r2SCAN+rVV10 predicts that B4CrV (space group Pmma) has a mean density of states in a window of roughly ±0.4 eV centred on EF of 0.359 states/eV per atom, a spin polarization near the Fermi level of 17.85 % and a maximum local spin moment of 2.066 μ_B.
r2SCAN predicts that L10 AuCu (space group P4/mmm) (+0.8% uniaxial strain along [110]) (remark: doubtful) has a mean Fermi speed of 9.976 10⁵ m/s.
WC predicts that Ge6S3Se2Te (space group Cm) (+2.4% biaxial strain in the (001) plane) has a computed direct gap Eg,dir of 0.261 eV.
r2SCAN gives AsP2Se2 (space group C2/m) (remark: doubtful: it includes the strain energy of another functional's geometry) a formation energy per atom of 0.07 eV atom⁻¹.
PET-OMat-S (machine-learned potential) predicts that SbAsTe3 (space group P21/m) has a Voigt–Reuss–Hill shear modulus of 10.44 GPa, a modulus of elasticity (Hill average) of 26.68 GPa, a Voigt-Reuss-Hill Poisson ratio ν_VRH of 0.278, a polycrystalline P-wave velocity of 2.422 km s⁻¹, a transverse sound velocity vt of the polycrystalline aggregate of 1.343 km s⁻¹ and a θD from the mean sound velocity of 138.5 K.
r2SCAN-L gives Heusler Co2GaMn (space group Fm-3m) a magnetic moment of 1.04 μB per atom. Measurements on it find a saturation moment per atom of 1.012 μB (L21 full Heusler (Cu2MnAl type), magnetometry).
PBEsol predicts that AgNiW2 (space group Pmm2) (at 4 GPa) has a computed bandgap of 0.00 eV.
HSE06 predicts that La2Rh4CuBi3 (space group P-4m2) has a computed bandgap of 0.00 eV.
PBEsol predicts that O2Sn (space group P42/mnm) (on the lattice of TiO2) has a softest optical mode frequency at q = 0 (negative if unstable) of -176.4 1/cm, a mean electronic dielectric constant ε∞ of 3.823, a n∞ (orientational average) of 1.955 and a Δn (ne − no) of 0.047. In experiments on unstrained O2Sn (cassiterite, P42/mnm), the size of the birefringence is 0.096 (at 589 nm, mean value, natural mineral). In experiments on unstrained O2Sn (rutile, P42/mnm), the electronic permittivity is 3.9 and the refractive index is 2.006.
MACE-MPA-0 (machine-learned potential) predicts that Y5ScPt3Pd3 (space group Imm2) has a formation energy per atom of -1.05 eV atom⁻¹.
PET-OMat-S (machine-learned potential) gives As3Ga3InN (space group P3m1) a second-order elastic constant C44 of 28.52 GPa, a Voigt-Reuss-Hill Poisson ratio ν_VRH of 0.405 and a HV (empirical estimate) of 1.900 GPa.
PBEsol predicts that AlCuMnPt (space group F-43m) (spins tetrahedral) has a magnetic moment of 0.00 μB per atom.
r2SCAN predicts that Co5Ni5Pd2 (space group C2/m) (-1% biaxial strain in the (010) plane) has a magnetic moment of 1.14 μB per atom.
PBEsol gives CdMgPb2Sn2Te6 (space group C2) an atomic volume of 30.2 Å3/atom.
PET-OMat-S (machine-learned potential) gives CuNi2Sn (space group P4/mmm) a second-order elastic constant C44 of 75.09 GPa, a Voigt-Reuss-Hill Poisson ratio ν_VRH of 0.328, a polycrystalline P-wave velocity of 4.885 km s⁻¹, a transverse sound velocity vt of the polycrystalline aggregate of 2.469 km s⁻¹ and a θD from the mean sound velocity of 347.6 K.
PBEsol gives NiPt3Te4 (space group Fmmm) a formation energy per atom of -0.14 eV atom⁻¹.